First-principles data

Formula, Symmetry, Case, lab value, Method, Remark, Result
Mn₂Bi₃SbS₈, "Cm, monoclinic", -, -, r2SCAN+rVV10, -, maximum atomic magnetic moment μ_max 4.30 μB; μ_0M_s 0.00 T; energetic preference for ferromagnetism over the lowest-lying alternative ordering -16 meV per magnetic atom
BeMg₁₅O₁₆, "P4₂/nmc, tetragonal", -, -, r2SCAN0, -, volume per atom 13.3 Å³ per atom
Al₃SbTe₂Se, "Pc, monoclinic", substitutional Mg on the Al site (MgAl), -, "r2SCAN+rVV10, against HSE06's band edges", -, "Mg acceptor level above the valence band maximum 0.56 eV; deepest defect energy level (above the VBM or below the CBM, whichever is closer) 0.56 eV"
Zr₃Hf₄SbO₁₆, "P1, triclinic", (021) slab, -, DFT-r2SCAN, -, E_surf 1.32 J/m²
Ti₃ScN₂, "P6₃/mmc, hexagonal", neutral N vacancy (VN), -, DFT-r2SCAN, -, change in net spin moment caused by a single vacancy 0.00 μB
tetragonal VPbO₃, -, -, -, DFT-r2SCAN, -, net spin moment 0.00 μB/atom
Al₂CuSc, "P4/mmm, tetragonal", -, -, DFT-r2SCAN, -, maximum atomic magnetic moment μ_max 0.39 μB; μ_0M_s 0.00 T; magnitude of the spin polarisation of the Fermi-level density of states 0.00 %; energetic preference for ferromagnetism over the lowest-lying alternative ordering -4 meV per magnetic atom
Ba3In2O6, I4/mmm, -, -, DFT-r2SCAN, -, formation energy -2.41 eV per atom
ZrGe₇O₁₆, "P2, monoclinic", -, -, DFT-HSE06, -, crystal density 3.51 g/cm3; energy relative to competing phases 65 meV/atom
TiBa₂O₄, "Fmm2, orthorhombic", -, -, DFT-r2SCAN, -, K0 95 GPa
GeOsSe, "Pmn2₁, orthorhombic", -, -, r2SCAN+rVV10, -, volume per atom 17.3 Å³ per atom
Be₂CuPt, "Fm3̄m, cubic", temperature: 1600, -, PET-MAD, -, "maximum minus minimum axial CTE (300–1600 K, uMLIP MD) 0.0 ×10⁻⁶ K⁻¹"
InKSe₂, "I4/mcm, tetragonal", -, InKSe2 (C2/c): volume 31.17 Å³/atom (diffraction), DFT-r2SCAN, -, volume per atom 28.8 Å³ per atom
In4AlSbAs4, I-4, (110) surface, -, DFT-r2SCAN, -, E_surf 0.67 J/m²
Sc₂SbSe, "Pbam, orthorhombic", -, -, DFT-r2SCAN, -, formation energy -1.51 eV per atom
Bi₂InZnCs₂, "Ibam, orthorhombic", -, -, r2SCAN+rVV10, -, formation energy -0.40 eV per atom
LiTiTa3N5, Cmcm, -, -, DFT-r2SCAN, -, K0 294 GPa
TiBeCd7Si7As12P4, P1, -, -, B3LYP, -, net spin moment 0.00 μB/atom
LaWN3, Pca21, (100) surface, -, DFT-r2SCAN, -, E_surf 1.51 J/m²
KMnS2, C2/c, -, -, DFT-r2SCAN, -, formation energy -1.14 eV per atom
CrNiMgO₄, "P4₁22, tetragonal", -, -, r2SCAN+U, -, volume per atom 10.3 Å³ per atom
SrTeI₆, "R3̄, rhombohedral", -, -, DFT-r2SCAN, -, volume per atom 44.2 Å³ per atom
La2GaAl3, Fmmm, -, -, DFT-r2SCAN, -, formation energy -0.60 eV per atom
HfTe₅, "Cmcm, orthorhombic", -, -, r2SCAN+rVV10, -, net spin moment 0.00 μB/atom
Ti₁₅BaC₁₂O₆, "C2/m, monoclinic", -, -, DFT-r2SCAN, -, elastic shear modulus 84 GPa; modulus of elasticity in tension 215 GPa
CaSn2As2, R-3m, no spin, -, r2SCAN+rVV10, -, crystal density 5.47 g/cm3; energy of cohesion 3.68 eV per atom; DOS(EF) 0.06 per eV per atom
Nb₃FeLi₄O₁₂, "R3, rhombohedral", -, -, DFT-r2SCAN, -, volume per atom 10.1 Å³ per atom
Al₂Pd₂IrSb, "P4/nmm, tetragonal", -, -, DFT-PBEsol, -, net spin moment 0.00 μB/atom
PtSr₄O₆, "R3̄c, rhombohedral", -, -, QSGW with the vertex, -, quasiparticle band gap from QSGW including vertex corrections 5.12 eV; minimum direct band gap from QSGW with vertex corrections 5.12 eV
PtScP, "Pnma, orthorhombic", -, -, DFT-r2SCAN, -, K0 154 GPa
HfCuCsS₃, "P2₁/m, monoclinic", -, "HfCuCsS3 (Cmcm): band gap 1.7 eV (powder, diffuse reflectance)", DFT-r2SCAN, -, calculated band-gap energy 0.78 eV
IrRhSb, "Pnma, orthorhombic", (101) slab, -, DFT-r2SCAN, perhaps lowered by a distortion, E_surf 1.10 J/m²